DFT results

PBEsol+DMFT gives tetragonal Ni<sub>5</sub>In<sub>2</sub>Pb (space group I4/mmm) a largest lasting moment of a d shell in the paramagnet of 0.331 μB, a largest instantaneous moment of a d shell of 1.031 μB and a mass enhancement of the quasiparticles of 1.616.

OFR2 predicts that monoclinic PbC<sub>2</sub>O<sub>4</sub> (space group C2/c) (-0.8% (010) biaxial strain) has a computed band gap of 2.82 eV.

DFT-LDA gives monoclinic ordered Al<sub>2</sub>Te<sub>0.5</sub>Se<sub>2.5</sub> (space group C2) a mean electron effective mass of 0.08 m_e.

r2SCAN meta-GGA gives rhombohedral Al<sub>4</sub>N<sub>2</sub>PAs (space group R3m) (under biaxial strain of +3.6% in the (11-20) plane, other dimensions fixed) a computed band gap of 0.00 eV.

SCAN gives rhombohedral Ir<sub>3</sub>Te<sub>2</sub> (space group R32) a volume of 19.3 Å³/atom.

DFT-LDA predicts that trigonal NbSeS (space group P-3m1) (P-3m1 atomic arrangement with 12% mixed pairs) has a density of states within about 0.4 eV of the Fermi level of 0.536 states/eV per atom.

rVV10 predicts that orthorhombic Cr<sub>2</sub>OSBr<sub>2</sub> (space group Pmmn) (at a pressure of 1.5 GPa) has a volume of 19.7 Å³/atom.

PBEsol+DMFT gives orthorhombic Mg<sub>3</sub>NiO<sub>4</sub> (space group Cmmm) a computed band gap of 5.62 eV.

PET-OMat-S (machine-learned potential) gives NaInHfF6 (space group P312) a bulk modulus of 20 GPa.

r2SCAN meta-GGA predicts that BaW7O9 (space group P4/mmm) has a formation energy of -1.64 eV/atom.

TASK predicts that rhombohedral MgY<sub>2</sub>SiO<sub>6</sub> (space group R-3) (remark: doubtful) has a hole mass (harmonic mean over directions) of 1.913 m_e.

MACE-MPA-0 (machine-learned potential) predicts that tetragonal CsKCuBrCl<sub>6</sub> (space group P4/nmm) has a volume of 31.9 Å³/atom.

r2SCAN meta-GGA gives rhombohedral V<sub>6</sub>C<sub>3</sub>N (space group R3) a volume of 10.1 Å³/atom.

DFT (PBEsol) predicts that rock-salt TiC (space group Fm-3m) has a density of states within about 0.2 eV of the Fermi level of 0.149 states/eV per atom, a shear modulus (Hill average) of 190.2 GPa, a Young's modulus (Hill average) of 461.1 GPa, an elastic constant C11 of 556.4 GPa, an elastic constant C12 of 121.8 GPa and an elastic constant C44 of 174.1 GPa. As measured, TiC (Fm-3m) has a shear modulus of 184 GPa, a Young's modulus of 451 GPa (fcc), a C11 of 512 GPa (single crystal), a C12 of 113 GPa (NaCl structure) and a C44 of 175 GPa (cubic, single crystal, 298 K).

HSE06 hybrid DFT predicts that tetragonal RuCo<sub>2</sub>Ir<sub>2</sub>ZnGa<sub>2</sub> (space group P4mm) has a net magnetic moment of 0.62 μB/atom.

RPA@PBEsol predicts that orthorhombic Cr<sub>2</sub>B<sub>3</sub> (space group Cmcm) (remark: doubtful: it includes the strain energy of another functional's geometry) has a formation energy of -0.40 eV/atom.

TM predicts that monoclinic CoFePdNi (space group P2/m) has a net magnetic moment of 1.41 μB/atom. Measurements on Fe0.25Co0.25Ni0.25Pd0.25 (alloy, Fm-3m) find a saturation moment per atom of 1.458 μB (50 K, isothermal magnetization curve).

DFT (PBEsol) gives Cr5Ga2C3 (space group R-3m) (at 4 GPa) a computed band gap of 0.00 eV.

r2SCAN meta-GGA predicts that Hf2FePtSb2 (space group I-42d) (-2.4% biaxial strain in the (001) plane) has a mean electron effective mass of 1.91 m_e.

WC gives rhombohedral Sc<sub>4</sub>Co<sub>2</sub>Cu (space group R-3m) a density of states within about 0.2 eV of the Fermi level of 0.705 states/eV per atom.

DFT (PBEsol) predicts that rhombohedral BiAlO<sub>3</sub> (space group R3m) has a mean electron effective mass of 0.30 m_e.

DFT (PBEsol) predicts that monoclinic Pd<sub>2</sub>Ni<sub>3</sub>In<sub>2</sub> (space group C2/m) has a mean distance from the Ni site to its 12 nearest neighbours of 2.712 Å.

OFR2 predicts that Rb2KNb3O9 (space group P3m1) has an onset of strong absorption (10 per μm) of 3.362 eV, a reflectance at 589 nm of 18.94 %, a refractive index at 589 nm of 2.541, an extinction coefficient at 589 nm of 0.000, a refractive index at 193 nm of 1.545 and an extinction coefficient at 193 nm of 0.335.

r2SCAN meta-GGA gives rhombohedral BaLi<sub>2</sub>Ga (space group R-3m) (with the lattice vectors of BaCu<sub>2</sub>Ga) a mean distance to the nearest neighbour of 2.704 Å and a mean distance from the Li site to its 6 nearest neighbours of 2.571 Å.

RPA@PBEsol predicts that tetragonal CoNi (space group P4/nmm) (remark: doubtful: it includes the strain energy of another functional's geometry) has a formation energy of -0.02 eV/atom.

PBEsol+SOC predicts that tetragonal ScNi<sub>2</sub>B<sub>2</sub>C (space group I4/mmm) has a computed band gap of 0.00 eV. Experiment gives ScNi2B2C (I4/mmm) a band gap of 0 eV (a metal, no gap).

DFT (PBEsol) gives monoclinic Na<sub>2</sub>MgZrSeS<sub>3</sub> (space group Pm) a bulk modulus of 50 GPa.

DFT (PBEsol) predicts that cubic MnS<sub>2</sub> (space group Fd-3m) has a density of states within about 0.4 eV of the Fermi level of 0.408 states/eV per atom, a spin polarisation near the Fermi level of -9.14 % and a largest spin moment on one atom of 2.719 μB. Experimentally, MnS2 (Pa-3) has an ordered moment of 5 μB (for Mn, 4.2 K).

rev-vdW-DF2 predicts that monoclinic ZrSnSSe<sub>3</sub> (space group Cm) (+0.8% (100) biaxial strain) has a volume of 25.9 Å³/atom.

DFT (PBEsol) predicts that orthorhombic ZnTe (space group Pnma) has a hole mass (harmonic mean over directions) of 0.279 m_e. Experimentally, ZnTe (zincblende, F-43m) has a hole mass of 0.65 m_e.

r2SCAN meta-GGA predicts that CsCl-type VRu (ε = +2.4% along [111], all other strain components zero) has a density of states within about 0.2 eV of the Fermi level of 1.629 states/eV per atom, a mean Fermi velocity of 3.051 10⁵ m/s, an energy relative to the unstrained cell of 9.286 meV/atom and a uniaxial stress, positive in tension of 8.924 GPa.

DFT (PBEsol) gives trigonal Ta<sub>3</sub>MoN<sub>2</sub> (space group P3m1) a volume of 12.9 Å³/atom.